Simulation summary

1. Cs2SeO3 (cesium selenite) in P-3m1, trigonal: PBEsol volume 24.6 Å³/atom
2. Cd2ZnSe3 in P3m1: r2SCAN computed band gap 1.12 eV; vs observed: Cd2ZnSe3 (alloy, P63mc): band gap 1.99 eV (295 K, photoluminescence)
3. Hf2S3 in R-3, rhombohedral, neutral missing S atom, 30-atom simulation cell: HSE06 density of states within about 0.4 eV of the Fermi level 0.308 states/eV per atom
4. Hf2TaSSe5 in Cm, monoclinic, 2D sheet, number of layers: 1: rVV10 energy of formation -1.04 eV/atom
5. MnReAl in I4mm, tetragonal: rSCAN (remark: doubtful: it includes the strain energy of another functional's geometry) energy of mixing from Mn2Al and Re2Al in the I4/mmm structure 3.206 meV/atom
6. VCrRu10 in P1, triclinic: MACE-MPA-0 (machine-learned potential) bulk modulus 310 GPa
7. Ru4RhAl5, (110) surface slab, approximately 9 Å thick, {310} in cubic notation, with indium replacing the outermost aluminum: PBEsol density of states within about 0.2 eV of the Fermi level 0.863 states/eV per atom
8. ZrTiV4N2 in Imma, orthorhombic: r2SCAN volume 12.4 Å³/atom
9. YScSb in P4/nmm, tetragonal: HSE06 (remark: doubtful: it includes the strain energy of another functional's geometry) energy of formation -1.03 eV/atom
10. Mg2Zn3S4Se in I-4m2, tetragonal: LDA computed widest gap near the Fermi level 2.349 eV, computed gap between filled and empty levels 2.349 eV
11. MgSc2Hf in P4/mmm, tetragonal, neutral missing Sc atom, 48-atom simulation cell: HSEsol density of states within about 0.4 eV of the Fermi level 0.714 states/eV per atom
12. GeS2 in Fdd2: HSE06 computed widest gap near the Fermi level 3.535 eV, computed gap between filled and empty levels 3.535 eV; vs observed: GeS2 (phase not stated): band gap 3.4 eV
13. Mg2CdHgTe4 in I-4, Bi substituting for Te, 1 in 16: PBEsol+D3 (remark: doubtful) net spin moment of the cell 1 μB, largest spin moment on one atom 0.429 μB
14. Al3Ga2NP4 in Imm2: GFN1-xTB (tight binding) volume 19.8 Å³/atom
15. TaMo2CN2 in P-6m2, hexagonal, neutral missing Ta atom, 24-atom simulation cell: r2SCAN density of states within about 0.4 eV of the Fermi level 0.294 states/eV per atom
16. GeSiO4(001) slab in P2_1/c, monoclinic, slab thickness = 7.0 Å: r2SCAN electron affinity 3.84 eV
17. La2NiAl4Ge2(101) slab in I4/mmm, tetragonal, slab thickness = 12.4 Å: PBEsol density of states within about 0.2 eV of the Fermi level 0.431 states/eV per atom
18. Co3Zn in P-6m2, hexagonal: r2SCAN volume 11.3 Å³/atom
19. Na3Bi (sodium bismuthide) in P-3c1, trigonal, Ge on the Bi site, sublattice concentration 1/6: r2SCAN (remark: doubtful: differences from other cells or methods may come from unequal k-meshes, smearings or other settings) largest spin moment on one atom 0.384 μB
20. La2Pt3NiIn2 in P3m1, trigonal: PET-OMat-S (machine-learned potential) volume 21.8 Å³/atom
21. Mg2RhIn3 in Pmma, orthorhombic, neutral Mg self-interstitial, vs. pure elements, 24 atoms/cell: r2SCAN defect formation energy 1.39 eV
22. MgRh2, (10-10) surface slab, ca. 13 Å thick, outermost magnesium exchanged for aluminum: HSE06 work function 4.51 eV
23. Ru2PtAg in Cm, monoclinic, neutral Pt antisite on the Ag site, 36-atom simulation cell: r2SCAN density of states within about 0.4 eV of the Fermi level 0.851 states/eV per atom
24. Sc2BiSbO8 in Cmmm, orthorhombic: SevenNet-0 (machine-learned potential) energy of formation -2.17 eV/atom